First-principles data

Calculations on monoclinic ScOF in P21/c with r2SCAN yield a unit-cell parameter a of 5.184 Å, a unit cell dimension b of 5.159 Å, a lattice constant c of 5.252 Å, a ρ_calc of 3.838 g/cm3, a mean nearest-neighbour distance of 2.094 Å and a β (conventional cell) of 99.81 degrees. In the lab, it shows a = 5.167, b = 5.147, c = 5.248 Å (experimental cell quoted from Mater. Res. Bull. 14, on the paper's own axes).
Calculations on hexagonal MgHfPd₂ in P6₃/mmc with r2SCAN yield a unit-cell parameter a of 4.361 Å and a lattice constant c of 8.544 Å.
With r2SCAN+rVV10, we obtain for AlIn3N3As in Pm a unit-cell parameter a of 5.844 Å, a unit cell dimension b of 3.511 Å, a lattice constant c of 6.461 Å, a ρ_calc of 6.129 g/cm3, a mean nearest-neighbour distance of 2.106 Å and an average bond length from Al to its 3 closest atoms of 1.951 Å.
With r2SCAN+D3(BJ), we obtain for a tantalum atom occupying a niobium lattice site (Ta(Nb)) (8-fold site) in tetragonal Nb₅Se₂ in I4/mmm (1 in 25) a unit-cell parameter a of 3.349 Å, a lattice constant c of 23.28 Å, an average distance from the impurity site to the 8 nearest atoms of 2.868 Å and a volume change per atom of -0.006 %.
Calculations on an indium atom occupying a calcium lattice site (In(Ca)) (site 1 of 2) in rhombohedral Ca₂ZnTeO₆ in R3 (1 in 6) with PBEsol yield a unit-cell parameter a of 5.522 Å, a lattice constant c of 13.91 Å, an average distance from the impurity site to the 6 nearest atoms of 2.224 Å and a volume change per atom of 2.498 %.
Calculations on Lu2Ge2O7 in C2/m with HSE06 yield a unit-cell parameter a of 6.863 Å, a unit cell dimension b of 9.040 Å and a lattice constant c of 4.960 Å.
With r2SCAN, we obtain for trigonal BaInSnH in P3m1 a unit-cell parameter a of 4.769 Å and a lattice constant c of 5.461 Å.
Calculations on orthorhombic NbMoSiGe₃ in Amm2 with r2SCAN yield a unit-cell parameter a of 4.702 Å, a unit cell dimension b of 4.704 Å, a lattice constant c of 8.257 Å, a ρ_calc of 7.908 g/cm3, a mean nearest-neighbour distance of 2.693 Å and an average bond length from Nb to its 10 closest atoms of 2.722 Å.
With r2SCAN, we obtain for a selenium atom occupying a phosphorus lattice site (Se(P)) (site 4 of 6) in triclinic In₇P₆Sb in P1 (1 in 12) a unit-cell parameter a of 4.278 Å, a unit cell dimension b of 7.377 Å, a lattice constant c of 12.80 Å, an average distance from the impurity site to the 4 nearest atoms of 2.742 Å and a volume change per atom of 2.067 %.
With r2SCAN, we obtain for triclinic MoAl₄ in P1 a unit-cell parameter a of 5.194 Å, a unit cell dimension b of 5.239 Å and a lattice constant c of 9.230 Å.
With r2SCAN+rVV10, we obtain for PtTe in R-3m a unit-cell parameter a of 3.966 Å and a lattice constant c of 20.20 Å. Experiment gives it a = 3.963, c = 19.98 Å (diffraction).
With PBEsol, we obtain for Sb substituting for Te in MnTe in I-4m2 (1 in 16) a unit-cell parameter a of 4.351 Å, a lattice constant c of 6.072 Å, an average distance from the impurity site to the 4 nearest atoms of 2.641 Å and a volume change per atom of -0.552 %.
Calculations on tetragonal Ir₂CoNi in I4/mmm with PBEsol yield a unit-cell parameter a of 3.708 Å and a lattice constant c of 7.113 Å.
With r2SCAN, we obtain for a platinum atom occupying a copper lattice site (Pt(Cu)) (next to 2 Cu and 4 Zn) in monoclinic Ba₂Cu₄Zn₅ in C2/m (25% Pt) a unit-cell parameter a of 12.96 Å, a unit cell dimension b of 5.611 Å, a lattice constant c of 8.049 Å, an average distance from the impurity site to the 6 nearest atoms of 2.562 Å and a volume change per atom of 3.479 %.
With r2SCAN, we obtain for a titanium atom occupying a scandium lattice site (Ti(Sc)) (6-fold site) in cubic Sc₂Ir in Fd-3m (1 in 16) a unit-cell parameter a of 12.23 Å, an average distance from the impurity site to the 6 nearest atoms of 2.619 Å and a volume change per atom of -1.115 %.
Calculations on a selenium atom occupying an oxygen lattice site (Se(O)) (next to 2 Ba and 4 Sr) in cubic ordered Ba₀.₂₅Sr₀.₇₅O in Pm-3m (1 in 16) with r2SCAN yield a unit-cell parameter a of 5.359 Å, an average distance from the impurity site to the 6 nearest atoms of 2.891 Å and a volume change per atom of 5.022 %.
With r2SCAN+rVV10, we obtain for rhombohedral ordered Sn₀.₅Ge₀.₅Te in R3m a unit-cell parameter a of 4.187 Å, a lattice constant c of 24.68 Å, a ρ_calc of 5.938 g/cm3, a mean nearest-neighbour distance of 2.888 Å and an average interlayer distance d of 8.225 Å.
Calculations on monoclinic Y₅Ir₃ in Cc with r2SCAN yield a unit-cell parameter a of 12.67 Å, a unit cell dimension b of 11.02 Å and a lattice constant c of 6.265 Å.
With r2SCAN, we obtain for Ga substituting for Sn in Cu2HgSnS4 in I-42m (1 in 4) a unit-cell parameter a of 5.544 Å, a lattice constant c of 10.91 Å and a volume change per atom of -1.750 %.
Calculations on a tungsten atom occupying a manganese lattice site (W(Mn)) in a sheet of MgMn₂O₈ (1 in 6) with r2SCAN yield a unit-cell parameter a of 5.564 Å, a separation of the outermost nuclei along the surface normal of 6.817 Å, an average distance from the impurity site to the 4 nearest atoms of 1.776 Å and a relative change in area per atom of 1.880 %.
With r2SCAN, we obtain for Cr3GaTiSe8 in R3m a unit-cell parameter a of 7.410 Å and a lattice constant c of 17.91 Å.
Calculations on hexagonal Hf₅ZnSb₃ in P6₃/mcm with r2SCAN yield a unit-cell parameter a of 8.564 Å and a lattice constant c of 5.740 Å. When it is measured, a = 8.514, c = 5.747 Å (Hf5Sn3Cu type).
With r2SCAN, we obtain for a platinum atom occupying a silver lattice site (Pt(Ag)) (site 1 of 2) in tetragonal AuAg₂Sn in I-4m2 (1 in 16) a unit-cell parameter a of 4.376 Å, a lattice constant c of 7.878 Å, an average distance from the impurity site to the 12 nearest atoms of 2.970 Å and a volume change per atom of -0.295 %.
Calculations on a bromine atom occupying a sulfur lattice site (Br(S)) (site 2 of 2) in trigonal Hf₃TiS₄Se₄ in P-3m1 (1 in 12) with r2SCAN+D3(BJ) yield a unit-cell parameter a of 3.642 Å, a lattice constant c of 24.17 Å, an average distance from the impurity site to the 3 nearest atoms of 2.807 Å and a volume change per atom of 0.622 %.